We ran PBEsol on WSnS4 (Imma, no. 74) (-3% biaxial strain parallel to (001)) and found that its lattice constant a is 6.451 Å, its lattice constant b is 7.330 Å, its lattice constant c is 10.89 Å, its density is 5.557 g/cm³, its mean distance to the nearest neighbour is 2.421 Å and its shortest distance from S to its first shell of neighbours is 2.368 Å.
When BaCrSb2 (I4/mmm, no. 139) (ε_[001] = -1.5%, uniaxial) is calculated with PBEsol, the lattice constant a is 4.331 Å, the lattice constant c is 24.21 Å, the density is 6.330 g/cm³, the mean distance to the nearest neighbour is 2.980 Å, the shortest distance from Cr to its first shell of neighbours is 2.691 Å and the longest distance from Cr to its first shell of neighbours is 3.063 Å.
We ran PBEsol on beta-pyrochlore KOs2O6 and found that its lattice constant a is 10.07 Å, its density is 6.711 g/cm³ and its mean distance to the nearest neighbour is 2.033 Å. In the lab, KOs2O6 (Fd-3m) shows a = 10.086 Å (diffraction).
We ran PBE on ScGaAlN3 (Imm2, no. 44) (-1% biaxial strain parallel to (001)) and found that its lattice constant a is 2.996 Å, its lattice constant b is 4.343 Å, its lattice constant c is 9.080 Å, its density is 5.162 g/cm³, its mean distance to the nearest neighbour is 2.075 Å and its shortest distance from Ga to its first shell of neighbours is 2.062 Å.
We ran r2SCAN on BaPbHf2O6 (P4/mmm, no. 123) (at 10 gigapascals) and found that its lattice constant a is 4.074 Å, its lattice constant c is 8.143 Å, its density is 9.799 g/cm³, its mean distance to the nearest neighbour is 2.200 Å and its mean distance from the Pb site to its 12 nearest neighbours is 2.873 Å.
We ran PBE on an ultrathin sheet of CaH4CdO4 and found that its lattice constant a is 3.606 Å, its lattice constant b is 6.197 Å and its height between the outermost atoms is 4.200 Å.
We ran r2SCAN on Ti8CN7 (Cmmm) and found that its lattice constant a is 6.010 Å, its lattice constant b is 12.03 Å, its lattice constant c is 4.250 Å, its density is 5.330 g/cm³, its mean distance to the nearest neighbour is 2.117 Å and its shortest distance from Ti to its first shell of neighbours is 2.107 Å.
When HfWN2 (P-6m2) (+4.5% biaxial strain in the (0001) plane) is calculated with r2SCAN, the lattice constant a is 3.077 Å, the lattice constant c is 5.526 Å, the density is 14.30 g/cm³, the mean distance to the nearest neighbour is 2.224 Å, the shortest distance from N to its first shell of neighbours is 2.196 Å and the longest distance from N to its first shell of neighbours is 2.581 Å.
We ran PBE on manganese monoxide (MnO) (R-3m, no. 166) (-2% biaxial strain parallel to (0001)) and found that its lattice constant a is 3.121 Å, its lattice constant c is 7.615 Å, its density is 5.501 g/cm³, its mean distance to the nearest neighbour is 2.204 Å, its shortest distance from Mn to its first shell of neighbours is 2.204 Å and its longest distance from Mn to its first shell of neighbours is 2.204 Å. As measured, unstrained MnO (NaCl type, rhombohedrally distorted, R-3m) has a = 4.45 Å. As measured, unstrained MnO (rocksalt, Fm-3m) has a density of 5.45 g/cm³.
When HgZn2S3 (P63mc) is calculated with PBE, the lattice constant a is 3.958 Å, the lattice constant c is 19.70 Å, the density is 5.310 g/cm³ and the mean distance to the nearest neighbour is 2.391 Å.
We ran PBE on MgCuPCl (Pmm2) (at 1.5 GPa) and found that its lattice constant a is 3.431 Å, its lattice constant b is 4.202 Å, its lattice constant c is 6.037 Å, its density is 2.943 g/cm³, its mean distance to the nearest neighbour is 2.323 Å and its shortest distance from Mg to its first shell of neighbours is 2.436 Å.
When HfSnS4 (P-3m1, no. 164) (ε_[11-20] = -0.5%, uniaxial) is calculated with PBE+D3(BJ), the lattice constant a is 3.635 Å, the lattice constant c is 11.61 Å, the density is 5.337 g/cm³, the mean distance to the nearest neighbour is 2.557 Å, the shortest distance from S to its first shell of neighbours is 2.545 Å and the longest distance from S to its first shell of neighbours is 2.576 Å.
When ScSbSe3 (R3m, no. 160) (at 8 gigapascals) is calculated with r2SCAN, the lattice constant a is 3.773 Å, the lattice constant c is 27.05 Å, the density is 6.030 g/cm³, the mean distance to the nearest neighbour is 2.631 Å and the mean distance from the Sc site to its 6 nearest neighbours is 2.774 Å.
We ran PBEsol on tetragonal BaNi2As2 (ε_[001] = +1.5%, uniaxial) (remark: doubtful) and found that its lattice constant a is 4.026 Å. As measured, unstrained BaNi2As2 (I4/mmm) has a = 4.112, c = 11.54 Å.
When SiGe (Cm, no. 8) (+1.6% biaxial strain parallel to (010)) is calculated with PBE, the lattice constant a is 13.37 Å, the lattice constant b is 3.943 Å, the lattice constant c is 5.700 Å, the density is 3.691 g/cm³, the mean distance to the nearest neighbour is 2.427 Å and the shortest distance from Si to its first shell of neighbours is 2.397 Å.
We ran PBEsol on cubic lanthanum aluminum oxide (ε_[111] = -1.5%, uniaxial) and found that its lattice constant a is 3.770 Å, its density is 6.632 g/cm³, its mean distance to the nearest neighbour is 2.038 Å, its shortest distance from Al to its first shell of neighbours is 1.885 Å, its longest distance from Al to its first shell of neighbours is 1.885 Å and its mean transverse strain is 0.311 %. Experimentally, unstrained LaAlO3 (perovskite, Pm-3m) has a = 3.78 Å. Experimentally, unstrained LaAlO3 (pseudocubic perovskite, R-3c) has a density of 6.51 g/cm³ (single crystal, 298 K).